DFT-PBE run on NbTiHfN₃ in P3m1, -2.4% equibiaxial strain in (0001) finished: density of states within about 0.2 eV of the Fermi level = 0.398 states/eV per atom, energy relative to the unstrained cell = 17.02 meV/atom, mean in-plane stress, positive in tension = -10.48 GPa
DFT (LDA) run on In in Fm-3m finished: density of states within about 0.2 eV of the Fermi level = 0.425 states/eV per atom, mean Fermi velocity = 15.11 10⁵ m/s
RPBE run on In₂AuCoLi₄ in R3m, keeping the Li₄CoCuIn₂ lattice finished: density of states within about 0.2 eV of the Fermi level = 0.483 states/eV per atom
GFN1-xTB (tight binding) run on Ge2Si2C in R3m, -2% biaxial strain in the (0001) plane finished: density of states within about 0.2 eV of the Fermi level = 0.197 states/eV per atom, energy relative to the unstrained cell = 8.147 meV/atom, mean in-plane stress, positive in tension = -3.428 GPa
BLYP run on ZnAu in Pm3̄m, keeping the MnZn lattice finished: density of states within about 0.2 eV of the Fermi level = 0.225 states/eV per atom, mean Fermi velocity = 14.96 10⁵ m/s
DFT-PBE run on Ni3Pt in P-6m2 finished: density of states within about 0.2 eV of the Fermi level = 2.061 states/eV per atom, mean Fermi velocity = 1.915 10⁵ m/s, spin polarisation near the Fermi level = -81.14 %, largest spin moment on one atom = 0.736 μB, Drude plasma energy (mean over directions) = 5.969 eV, Drude plasma energy (in the basal plane) = 6.236 eV
LAK run on diplatinum silicide (Pt₂Si) in P6₃/mmc, at 12 gigapascals finished: density of states within about 0.2 eV of the Fermi level = 0.370 states/eV per atom
optB86b-vdW run on Ti4ZnSnN2 in P-6m2 finished: density of states within about 0.2 eV of the Fermi level = 0.589 states/eV per atom
DFT (r2SCAN) run on NiCo₂Fe₃ in P4/mmm finished: density of states within about 0.2 eV of the Fermi level = 0.801 states/eV per atom, spin polarisation near the Fermi level = -66.23 %, largest spin moment on one atom = 3.001 μB
DFT (LDA) run on Li in Fm-3m finished: density of states within about 0.2 eV of the Fermi level = 0.507 states/eV per atom, mean Fermi velocity = 7.777 10⁵ m/s, Drude plasma energy (mean over directions) = 6.586 eV, resistivity times mean free path, ρλ (mean over directions) = 9.407 10⁻¹⁶ Ω m² [lab value: Li (Im-3m): plasma energy 6.4 eV (by fitting optical data)]
DFT (LDA) run on iron (Fe) in Im3̄m finished: density of states within about 0.2 eV of the Fermi level = 1.044 states/eV per atom, mean Fermi velocity = 4.201 10⁵ m/s, spin polarisation near the Fermi level = 30.16 %, shear modulus (Hill average) = 115.8 GPa, Young's modulus (Hill average) = 300.5 GPa, elastic constant C11 = 351.6 GPa [lab value: shear modulus 82 GPa (α bcc), Young's modulus 211 GPa (bcc), C11 237 GPa (α, bcc, single crystal, 298 K)]
PBE+D3(BJ) run on ReSnS₄ in P6̄m2, +3% axial strain in the [11̄00] direction finished: density of states within about 0.2 eV of the Fermi level = 0.339 states/eV per atom, energy relative to the unstrained cell = 4.708 meV/atom, uniaxial stress, positive in tension = 3.145 GPa